Computed values

formula & symmetry & system & method & remark & result & observed \\
\hline
β-zirconium chloronitride & - & nanosheet, 1 monolayer & r2SCAN+rVV10 & - & calculated band gap 2.20 eV & bulk ZrNCl (R-3m): band gap 3.0 eV \\
L12 PdAu3 & Pm-3m & neutral N interstitial, 32-atom cell, Au-rich & RPBE & doubtful: it includes the strain energy of another functional's geometry & formation energy 3.73 eV & - \\
NbTa$_{2}$N$_{3}$ & P$\bar{6}$ & Bi substituting for Ta (Bi$_\text{Ta}$) (3-fold site), x_Bi = 25% & GGA-PBE & - & density of states within about 0.4 eV of the Fermi level 0.251 states/eV per atom & - \\
IrO2 & P42/mnm & (001) surface, 4.7 Å film & WC & doubtful: it includes the strain energy of another functional's geometry & surface energy 2.94 J/m² & - \\
(010) ordered Hf$_{0.5}$Zr$_{0.5}$O$_{2}$ surface & Pc & d$_{slab}$ = 10.1 Å & HSE06@PBE & - & calculated band gap 5.25 eV & - \\
(111) metallic silver surface & Fm$\bar{3}$m & d$_{slab}$ = 21.5 Å & GGA-PBE & - & density of states within about 0.2 eV of the Fermi level 0.291 states/eV per atom & - \\
tetragonal SiS2 & I-42d & (110) surface, 14.0 Å film & MS2 & - & electron affinity 4.16 eV & - \\
Sn$_{2}$CdMgO$_{6}$ & R3 & Al substituting for Mg (Al$_\text{Mg}$), 1/4 substitution & GGA-PBEsol & - & lattice constant a 5.410 Å; lattice constant c 14.26 Å; mean distance from the doped site to its 6 nearest neighbours 1.998 Å; change in volume per atom -0.696 % & - \\
PtHfS$_{2}$Se$_{2}$ & Pm & - & SCAN & - & calculated widest gap near the Fermi level 0.785 eV; calculated gap between filled and empty levels 0.785 eV & - \\
Ga$_{3}$In$_{3}$As$_{4}$Sb$_{2}$ & P3m1 & Te substituting for Sb (Te$_\text{Sb}$) (next to 4 Ga), 1/6 substitution & GGA-PBEsol & doubtful & substitution energy 0.14 eV & - \\
NaLiTaNbO6 & C2 & neutral Na interstitial, 30-atom cell & GGA-PBE & - & largest shift of a host atom 0.189 Å & - \\
(11$\bar{2}$0) KO$_{3}$Cl phase II surface & - & d$_{slab}$ = 17.1 Å & optB86b-vdW & - & ionization potential 6.56 eV & - \\
(100) zirconium disulphide surface & Pca2$_{1}$ & d$_{slab}$ = 12.8 Å & r²SCAN & - & electron affinity 2.95 eV & - \\
(11$\bar{2}$0) ordered Cd$_{0.5}$Zn$_{0.5}$S surface & R3m & d$_{slab}$ = 7.9 Å & HSE & - & calculated smallest direct gap 3.179 eV & - \\
Al3BiAsSb & P3m1, no. 156 & (11-20) surface plane, slab thickness = 8.6 Å & r²SCAN & - & mean distance to the nearest neighbour 2.567 Å; distance between the film's outermost nuclei 7.470 Å; shortest distance between two atoms 2.418 Å & - \\
VPtSe2Te2 & Cm & - & optB88-vdW & - & density of states within about 0.2 eV of the Fermi level 0.475 states/eV per atom; spin polarisation near the Fermi level 37.29 %; largest spin moment on one atom 1.015 μB & - \\
Pb$_{3}$Sr & Pm$\bar{3}$m & - & PET-OMAD-S (machine-learned potential) & - & volume 30.2 Å³ per atom & Pb3Sr (P4/mmm): volume 30.84 Å³/atom (diffraction) \\
Ni2Cu3 & C2/m & - & EAM (force field) & without LO-TO splitting & highest zone-center phonon frequency 267 cm⁻¹ & - \\
Al$_{5}$Zn$_{2}$ & C2/m & Ga substituting for Zn (Ga$_\text{Zn}$), +1.5% biaxial strain in the (001) plane (cubic {311}), 1 in 10 substituted & GGA-PBE & - & density of states within about 0.4 eV of the Fermi level 0.371 states/eV per atom & - \\
CeNi2SiGe & I4mm & (100) surface, 8.2 Å film & r²SCAN & - & work function 3.95 eV & - \\
(010) GaIn$_{2}$Sb$_{3}$ surface & Imm2 & d$_{slab}$ = 13.5 Å & PBE+D3 & - & surface energy 0.53 J/m² & - \\
(110) thortveitite-type magnesium diarsenate surface & - & d$_{slab}$ = 5.1 Å & GGA-PBEsol & doubtful: the cells may differ in a second way, such as a distortion that only some of them made, so their differences needn't come from the stated change & ionization potential 7.68 eV & - \\
TiCs$_{2}$BrICl$_{4}$ & I4mm & - & B3LYP & - & calculated band gap 2.53 eV & - \\
ordered SnS$_{0.5}$Se$_{1.5}$ & P2$_{1}$/m & nanosheet, 1 monolayer & PBEsol+D3(BJ) & doubtful: it includes the strain energy of another functional's geometry & formation energy -0.28 eV per atom & - \\
Ta2O5 & Cmmm & (010) surface, 13.0 Å film & GGA-PBEsol & - & electron affinity 4.75 eV & Ta2O5 (phase not stated): electron affinity 3.3 eV \\
(0001) Si$_{3}$As$_{3}$N surface & P6$_{3}$/m & d$_{slab}$ = 7.7 Å & PBEsol+D3(BJ) & - & ionization potential 4.72 eV & - \\
Zn$_{2}$Cd$_{4}$TeS$_{5}$ & C2 & - & GGA-PBEsol & - & volume 24.1 Å³ per atom & - \\
HfSn2 & - & (0001) film, about 13 Å thick, with In for the outermost Sn & vdW-DF-C09 & - & calculated band gap 0.00 eV & - \\
ordered Ge$_{0.25}$Si$_{0.75}$O$_{2}$ & Cmmm & neutral Li interstitial (Li$_\text{i}$), 24-atom simulation cell, with respect to the elemental phases & DFT-LDA & doubtful: it includes the strain energy of another functional's geometry & formation energy 2.43 eV & - \\
Cu2O & Pn-3m & (111) surface, 12.2 Å film & DFT-LDA & doubtful: it includes the strain energy of another functional's geometry & surface energy 1.37 J/m² & - \\
barium zirconium oxide & P4/mmm & neutral O monovacancy (V$_\text{O}$) (site 1 of 2), (001)-oriented, in-plane biaxial strain of +1.5%, supercell size 30 atoms & HSE & - & calculated widest gap near the Fermi level 3.143 eV; calculated gap between filled and empty levels 0.691 eV & undoped BaZrO3 (perovskite, Pm-3m): band gap 5.0 eV (powder, optical spectroscopy) \\
VTiSi$_{4}$ & F222 & - & GGA-PBE & - & lattice constant a 4.692 Å; lattice constant b 8.125 Å; lattice constant c 8.460 Å; density 4.349 g/cm³; mean distance to the nearest neighbour 2.502 Å; shortest distance between two atoms 2.491 Å & - \\